First-principles data

According to PBE0, β-NaFeO2-type ZnGeN₂ (at the r2SCAN geometry) has a computed smallest direct gap of 3.95 eV. As measured, it has a band gap of 3.2 eV.
At the HSEsol level, TiP-type MoC shows a unit-cell edge length a of 2.988 Å and a cell length c of 10.431 Å. Experimentally, MoC (P63/mmc) has a = 2.932, c = 10.97 Å (γ', TiP type, probably stabilised by oxygen or other impurities).
At the r²SCAN level, HfAu [P4/nmm] shows a unit-cell edge length a of 3.485 Å and a cell length c of 6.320 Å. In experiments on it, a = 3.46 Å (TiCu type (B11)).
According to vdW-DF2, Cs2HgCl4 [Pnma] has an average volume per atom of 38 A^3/atom. Experiment gives it a volume of 35.38 Å³/atom (diffraction).
According to BLYP, rock-salt TiN [Fm-3m] (remark: the same as its TO mode, since it is a metal in this method) has a zone-center LO phonon frequency of 469 cm-1.
At the RPBE level, CuHg(SeO₃)₂ [P2₁/c] (remark: it relaxed far from the starting structure) shows a spin magnetic moment of Cu of 0.58 μB.
According to PBEsol-1/2, AgBiP₂S₆ [P-1] (geometry optimized at the r²SCAN+rVV10 level) has a computed VBM–CBM gap of 2.5 eV. In experiments on it, the band gap is 1.7 eV (powder, 295 K, diffuse reflectance).
At the PBE0 level, wurtzite CdSe shows a rigidity modulus μ of the isotropic aggregate of 16.3 GPa, an E_iso of 44.2 GPa, an isotropic transverse contraction ratio of 0.354, an elastic constant C11 of 73.7 GPa, an elastic constant C12 of 42.1 GPa and an elastic constant C13 of 35.4 GPa. When it is measured, the shear modulus is 15.29 GPa (polycrystal, 295 K, from pulse-echo speeds of sound), the Young's modulus is 42 GPa, the Poisson's ratio is 0.37, the C11 is 74.9 GPa (single crystal, 300 K), the C12 is 45.2 GPa and the C13 is 39.3 GPa (hexagonal, single crystal, constant electric field).
At the PBE+U level, MoI2 [Cmce] (remark: it relaxed far from the starting structure) shows an average volume per atom of 48 A^3/atom. Experimentally, it has a volume of 34.64 Å³/atom (diffraction).
At the GGA-PBE level, orthorhombic Co₂Si shows a unit-cell edge length a of 4.882 Å, a lattice parameter b of 3.711 Å and a cell length c of 7.041 Å. As measured, Co2Si (Pnma) has a = 4.906, b = 3.729, c = 7.09 Å (powder, Guinier X-ray diffraction, on the paper's own axes).
At the HSE level, BaSnS₂ (barium tin sulfide) [P2₁/c] shows a computed VBM–CBM gap of 2.2 eV. In the lab, it shows a band gap of 2.4 eV (monoclinic).
At the r²SCAN level, B1 MgS shows a formation energy of -1.7 eV per atom. Experimentally, it has a formation enthalpy of -346 kJ/mol (298.15 K).
At the GGA-PBE level, CsYTe₃O₈ [R-3] shows a computed smallest direct gap of 3.48 eV.
According to vdW-DF2, MoBr₃ (molybdenum bromide) [Pmmn] has a spin magnetic moment of Mo of 1.76 μB.
At the revTPSS level, K₂O₂ (potassium oxide) [Cmce] shows an average volume per atom of 19 A^3/atom. Experiment gives K2O2 (Cmce) a volume of 19.10 Å³/atom (diffraction).
At the rVV10 level, Pb3(B3O7)(NO3) [Pnma] shows an average volume per atom of 14 A^3/atom. In the lab, it shows a volume of 13.46 Å³/atom (293 K, diffraction).
According to revPBE+D3, Eu3Fe5O12 [Ia-3d] has a rigidity modulus μ of the isotropic aggregate of 56.2 GPa, an E_iso of 147 GPa, an isotropic transverse contraction ratio of 0.311, an elastic constant C11 of 206 GPa, an elastic constant C12 of 91.6 GPa and an elastic constant C13 of 91.6 GPa. In experiments on it, the shear modulus is 74.5 GPa (garnet, 298 K, Hill average of single-crystal stiffnesses), the Young's modulus is 192.6 GPa (garnet, 298 K, Hill average of single-crystal stiffnesses), the Poisson's ratio is 0.293 (garnet, 298 K, Hill average of single-crystal stiffnesses), the C11 is 251 GPa (ultrasonic velocities) and the C12 is 107 GPa (ultrasonic velocities).
At the revPBE level, Mg2Pb [Fm-3m] shows an elastic constant C33 of 56.8 GPa, an elastic constant C44 of 24.8 GPa and an elastic constant C66 of 24.8 GPa. As measured, it has a C44 of 30.9 GPa.
According to BLYP, hcp Os has a rigidity modulus μ of the isotropic aggregate of 220 GPa, an E_iso of 544 GPa, an isotropic transverse contraction ratio of 0.239, an elastic constant C11 of 624 GPa, an elastic constant C12 of 194 GPa and an elastic constant C13 of 198 GPa. When it is measured, the shear modulus is 275.2 GPa (single crystal, Hill average of measured single-crystal constants), the Young's modulus is 675.2 GPa (single crystal, Hill average of measured single-crystal constants), the Poisson's ratio is 0.25 (hcp, 298 K, annealed), the C11 is 749.5 GPa (single crystal, 300 K), the C12 is 229.9 GPa (single crystal, 300 K) and the C13 is 217.8 GPa (single crystal, 300 K).
At the r2SCANh level, LaCuOS [P4/nmm] shows a unit-cell edge length a of 3.980 Å and a cell length c of 8.535 Å. Measurements on it find a = 3.999, c = 8.522 Å (polycrystal, X-ray diffraction).
At the HSE06+D3 level, delafossite CuGaO₂ shows a unit-cell edge length a of 2.947 Å and a cell length c of 17.070 Å. As measured, it has a = 2.977, c = 17.171 Å (delafossite).
According to B3LYP, pyrite-type MnTe2 [Pa-3] has an average volume per atom of 30 A^3/atom. As measured, it has a volume of 27.89 Å³/atom (diffraction).
At the AM05 level, A15 Nb₃Au shows a unit-cell edge length a of 5.169 Å. Measurements on it find a = 5.2 Å (experimental value quoted from earlier compilations).
At the B3LYP level, orthorhombic perovskite SmFeO₃ (at the r2SCAN+U geometry) (remark: 4f levels left out) shows a computed VBM–CBM gap of 3.5 eV. Measurements on it find an optical gap of 2.06 eV.